| formula | symmetry | case | theory | remark | electron affinity χ [eV] | lab value |
|---|---|---|---|---|---|---|
| Ag1 In2 Sb1 Te2 | No. 119 | (1 1 6) face, Ag1 In2 Sb1 Te2 termination above Ag1 In2 Sb1 Te2, from the bulk band edges | r²SCAN+rVV10 | - | 4.80 | - |
| B2 Hf1 O6 Sr1 | No. 148 | (10-14) face, O termination above O and SrHfB2O2, from the bulk band edges | HSE06 | - | 0.75 | - |
| ordered Hg0.5Cd0.5O | No. 166 | (10-14) face, O termination above HgCd, from the bulk band edges | HSE06 | - | 5.39 | - |
| C6H5Br3Se | No. 15 | (0 1 0) face, 2 H termination above 2 H, 4 C, C2H2, C2H2 and 4 C, from the bulk band edges | r²SCAN+rVV10 | - | 3.50 | - |
| Ca1 O3 Sn1 | No. 74 | (1 0 1) face, Ca termination above 2 O, from the bulk band edges | r²SCAN | - | 2.10 | - |
| Ba5 Bi2 O11 | No. 5 | (0 0 1) face, half a plane of O termination above Ba, O and O, from the bulk band edges | HSE06 | - | 1.31 | - |
| Bi1 Ni1 O6 Te1 | No. 163 | (10-10) face, Ni (out of NiTe) termination above 2 O, 2 O, Te (out of NiTe) and Bi2O4, from the bulk band edges | r²SCAN | - | 5.93 | - |
| monoclinic CsSnCl3 | No. 14 | (0 1 0) face, SnCl termination above Cl, Cl and 2 Cs, from the bulk band edges | HSE06 | - | 2.87 | CsSnCl3 (Pm-3m): electron affinity 3.47 eV (film, IPES aligned with DFT DOS) |
| H2 I3 O9 Rb1 | No. 1 | (0 0 1) face, IO (out of IO2) termination above H (out of HI) and O, from the bulk band edges | HSE06 | - | 2.01 | - |
| LiPrO2 | P21/c | (102) surface, ending in PrO over O, from the bulk band edges | r²SCAN | 4f levels left out | 0.44 | - |
| O6 Ta1 Ti2 | No. 102 | (1 1 0) face, 3 O termination above Ti4Ta2O6, from the bulk band edges | r²SCAN+U | - | 4.40 | - |
| Ag1 Bi1 Cu2 F8 | No. 97 | (0 0 1) face, half a plane of Cu termination above 4 F, from the bulk band edges | HSE06 | - | 3.96 | - |
| O5 Ta2 | No. 51 | (2 1 1) face, half a plane of O termination above half a plane of O, half a plane of O and O, from the bulk band edges | HSE06 | - | 6.00 | O5 Ta2 (phase not stated): electron affinity 3.2 eV |
| Ba2Ru7O18 | P-1 | (001) surface, ending in O over Ba, from the bulk band edges | r²SCAN | - | 4.37 | - |
| CuAu-ordered Ga2SbAs | P-4m2 | (100) surface, ending in GaSb over GaAs, from the bulk band edges | HSE06 | - | 4.29 | - |
| Sr2AlSbO6 | Fm-3m | (100) surface, ending in AlSbO4 over Sr2O2, from the bulk band edges | HSE06 | - | 2.65 | - |
| Ba4 Br2 Si3 | No. 14 | (0 1 0) face, Ba termination above Ba and Ba, from the bulk band edges | HSE06 | - | 2.27 | - |
| Ba1 F1 S1 | No. 12 | (1 1 0) face, Ba termination above F, from the bulk band edges | r²SCAN | - | 1.11 | - |
| Mn2 Na14 O9 | No. 147 | (10-10) face, Na termination above NaO, from the bulk band edges | r²SCAN+U | - | 1.65 | - |
| Sb2 Se3 | No. 12 | (2 0 -1) face, Se termination above Sb, from the bulk band edges | HSE06 | - | 4.11 | Sb2 Se3 (Pnma): electron affinity 4.15 eV |
| Co1 In1 La3 S7 | No. 173 | (10-10) face, S termination above S and La, from the bulk band edges | r²SCAN | - | 4.69 | - |
| Ag1 O7 P2 V1 | No. 14 | (1 0 -1) face, O (out of PO) termination above O, P (out of PO), O, O, P, 3 O, AgV, AgV, 3 O, P, O, O and PO, from the bulk band edges | HSE06 | - | 4.44 | - |
| Cl8 Mn3 Na2 | No. 166 | (10-11) face, Cl termination above Cl and 2 Mn, from the bulk band edges | HSE06 | - | 2.69 | - |
| columbite CoNb2O6 | - | (1 1 0) face, O termination above O and CoNb, from the bulk band edges | r²SCAN+U | - | 3.72 | - |